{"compound": "Ir2RhAl3", "space_group": "Cmmm, orthorhombic", "system": "(001) plane strained biaxially by -1%", "method": "r2SCAN meta-GGA", "remark": "without LO-TO splitting", "highest zone-center phonon [cm-1]": 373}
{"compound": "Ca2AuCuP2", "space_group": "P-6m2", "system": "+0.5% biaxial strain in the (10-10) plane", "method": "HSE06 hybrid DFT", "volume [Å³/atom]": 20}
{"compound": "Ba2RhNbO6", "space_group": "Fm-3m, cubic", "method": "Hartree-Fock", "volume [Å³/atom]": 14}
{"compound": "V4WRu", "space_group": "Cmmm, orthorhombic", "method": "PET-OMat-S (machine-learned potential)", "lowest optical phonon at the zone centre (negative if imaginary) [cm⁻¹]": 167.8}
{"compound": "CsAgMgTe2", "space_group": "I-4m2, tetragonal", "system": "uniaxial ε_[100] = +3%, ε_⊥ = 0", "method": "r2SCAN meta-GGA", "remark": "without LO-TO splitting", "highest zone-center phonon [cm-1]": 242}
{"compound": "Li4NCl", "space_group": "R-3m", "system": "+1% biaxial strain in the (0001) plane, other dimensions held", "method": "PBE0@PBE", "calculated smallest direct gap [eV]": 3.729}
{"compound": "Tl2AgIrCl6", "space_group": "P-3m1", "system": "on the lattice of Cs2AgIrCl6", "method": "GGA-PBEsol", "remark": "without LO-TO splitting", "highest zone-center phonon [cm-1]": 317}
{"compound": "PbZn3Se3Te", "space_group": "Pmm2, orthorhombic", "method": "HSE06 hybrid DFT", "density [g/cm³]": 5.643, "mean distance to the nearest neighbour [Å]": 2.578, "lattice constant a [Å]": 4.233, "lattice constant b [Å]": 4.240, "lattice constant c [Å]": 12.59, "mean distance from the Pb site to its 4 nearest neighbours [Å]": 2.941}
{"compound": "LiAgZnSiSe3Te", "space_group": "P1", "method": "HSE06 hybrid DFT", "remark": "without LO-TO splitting", "highest zone-center phonon [cm-1]": 423}
{"compound": "Ga3AlP3Sb", "space_group": "Amm2, orthorhombic", "method": "GFN1-xTB (tight binding)", "lowest optical phonon at the zone centre (negative if imaginary) [cm⁻¹]": 35.88}
{"compound": "Ag2PdSn", "space_group": "Amm2", "method": "GGA-PBEsol", "calculated band gap [eV]": 0.0}
{"compound": "La2PtGa3", "space_group": "Imm2, orthorhombic", "method": "r2SCAN meta-GGA", "remark": "without LO-TO splitting", "highest zone-center phonon [cm-1]": 243}
{"compound": "carbon dioxide (CO2)", "space_group": "C2, monoclinic", "method": "MACE-MPA-0 (machine-learned potential)", "formation energy [eV/atom]": -1.0}
{"compound": "TiNbWAl", "space_group": "P4mm", "method": "GGA-PBEsol", "lowest optical phonon at the zone centre (negative if imaginary) [cm⁻¹]": 154.7, "resistivity from phonons at 300 K (in the basal plane) [μΩ cm]": 37.14, "resistivity from phonons at 300 K (along c) [μΩ cm]": 55.39, "electron-phonon coupling constant λ": 0.492, "electrons' mean free path at 300 K [nm]": 6.119}
{"compound": "VNi2Zn", "space_group": "P4/mmm, tetragonal", "method": "SCAN", "volume [Å³/atom]": 11}
{"compound": "Sc3TiGa2Co6", "space_group": "Immm, orthorhombic", "method": "PET-OMat-S (machine-learned potential)", "formation energy [eV/atom]": -0.4}
{"compound": "TiTaNbRh", "space_group": "F-43m, cubic", "method": "GGA-PBEsol", "remark": "doubtful: two programs disagree under PBEsol", "resistivity at 300 K [μΩ cm]": 22}
{"compound": "NaGeSb", "space_group": "P3m1", "method": "WC", "formation energy [eV/atom]": -0.2}
{"compound": "LaCo2Ge2", "space_group": "I4/mmm, tetragonal", "method": "HSE06 hybrid DFT", "volume [Å³/atom]": 17}
{"compound": "Fe3GaSn2", "space_group": "P6/mmm, hexagonal", "method": "HSE12", "magnetic moment [μB/atom]": 0.0}
{"compound": "CsRbHOCl", "space_group": "P1, triclinic", "method": "HISS", "remark": "doubtful: the cell may not be fully relaxed; without LO-TO splitting", "highest zone-center phonon [cm-1]": 3956}
{"compound": "AgZrSe2", "space_group": "P-3m1", "method": "HSE06 hybrid DFT", "calculated band gap [eV]": 0.0}
{"compound": "Sr2PtSe", "space_group": "R-3m, rhombohedral", "method": "r2SCAN meta-GGA", "electron effective mass [m_e]": 0.27}
{"compound": "KNa2Hg3SbP", "space_group": "R3m, rhombohedral", "method": "PET-OMAD-S (machine-learned potential)", "remark": "doubtful: it relaxed to a cell whose proportions differ from the given one's by over 8%", "lowest optical phonon at the zone centre (negative if imaginary) [cm⁻¹]": -26.19}
{"compound": "Sn4Si3Ge3", "space_group": "Cm", "method": "GGA-PBEsol", "formation energy [eV/atom]": 0.1}
{"compound": "CsH2I", "space_group": "Pmmn, orthorhombic", "system": "(001) plane strained biaxially by +2.4%", "method": "r2SCAN meta-GGA", "volume [Å³/atom]": 33}
{"compound": "AgCuMgSiSe4", "space_group": "I-4, tetragonal", "method": "PET-OMat-S (machine-learned potential)", "remark": "without LO-TO splitting", "highest zone-center phonon [cm-1]": 388}
{"compound": "La6Sb3Se2S", "space_group": "C2/m, monoclinic", "system": "uniaxially strained by -1.5% along [010]", "method": "HSE06 hybrid DFT", "calculated band gap [eV]": 0.0}
{"compound": "HfPd2Al", "space_group": "P6_3/mmc, hexagonal", "method": "PBEsol+DMFT", "largest lasting moment of a d shell in the paramagnet [μB]": 0.000, "largest instantaneous moment of a d shell [μB]": 0.782, "mass enhancement of the quasiparticles": 1.006}
{"compound": "CaLu2Au3", "space_group": "P4/mmm", "method": "PET-MAD-S 1.6 (machine-learned potential)", "volume [Å³/atom]": 22}
{"compound": "Na2AlF5", "space_group": "P4/mmm, tetragonal", "method": "WC", "calculated band gap [eV]": 6.0}
{"compound": "CuBS2", "space_group": "P21", "method": "AK13", "calculated smallest direct gap [eV]": 1.161, "experiment": "CuBS2 (I-42d): band gap = 3.61 eV (powder, UV-Vis diffuse reflectance)"}